formula, space group, system, method, remark, result, lab value
KBi2, I41/amd, -, PET-MAD-S 1.6 (machine-learned potential), doubtful: it relaxed to a cell whose proportions differ from the given one's by over 8%, volume 36 Å³/atom, -
monoclinic As1 In2 Sb1, Cm, "(010) slab, 8.5 Å film", DFT-PBEsol, -, computed band gap 0.0 eV, "InAs0.50Sb0.50 (alloy, zinc blende, F-43m): band gap 0.11 eV (film, 5 K, magneto-infrared transmission)"
monoclinic Al2 As8 Ga3 In3, Pm, -, r2SCAN+D3(BJ), -, electron effective mass 0.07 m_e, -
monoclinic Ge1 Li2 O4 Zn1, C2/m, "(010) slab, 5.8 Å film", HSE06@PBE, -, electron affinity 3.2 eV, -
beta-Ge3N4, P63/m, "neutral N interstitial, 28-atom cell", DFT-PBEsol, -, largest shift of a host atom 1.230 Å, -
layered perovskite K2MnF4, -, "(001) slab, 6.6 Å film", DFT-PBEsol, -, ionization potential 2.0 eV, -
trigonal C1 Ge1 Si2, P3m1, "P replacing C (P_C), 1 in 9", PBE+D3(BJ), -, density of states within about 0.4 eV of the Fermi level 0.146 states/eV per atom, -
rock-salt ScC, Fm-3m, "neutral Sc vacancy (V_Sc), 54-atom cell", DFT-PBEsol, -, density of states within about 0.4 eV of the Fermi level 0.699 states/eV per atom, -
monoclinic Ga1 In1 N5 Sc3, Cm, -, DFT-PBEsol, doubtful: it includes the strain energy of another functional's geometry, formation energy -1.2 eV/atom, -
orthorhombic C2 Ti1 Zr1, Pmmn, "(010) slab, 6.8 Å film", DFT-PBE, -, work function 4.1 eV, -
monoclinic Ge2 Sb4 Se3 Te5, Cm, "2D slab, 2 layers", r2SCAN+rVV10, -, mean distance to the nearest neighbour 2.887 Å; height between the outermost atoms 24.82 Å; mean spacing of the layers 13.86 Å, -
chalcopyrite BeSiN2, I-42d, "(110) slab, 7.2 Å film", DFT-HSE06, -, electron affinity 3.3 eV, -
tetragonal Ge1 N8 Si5, I-4, "neutral Si vacancy (V_Si) (site 1 of 2), 28-atom cell, from the pure elements", LAK, doubtful: it includes the strain energy of another functional's geometry, formation energy 10.1 eV, -
hexagonal Mo1 N2 Zr1, P-6m2, "(11-20) slab, 4.4 Å film", DFT-PBEsol, -, surface energy 2.5 J/m2, -
hexagonal Ac3 In1, P63/mmc, "Ba replacing Ac (Ba_Ac), 1 in 18", DFT-PBEsol, -, density of states within about 0.4 eV of the Fermi level 1.114 states/eV per atom, -
zinc-blende GaN, F-43m, "(110) surface, 9.5 Å film", PW91, -, electron affinity 4.2 eV, GaN (P63mc): electron affinity 4.11 eV (n-type)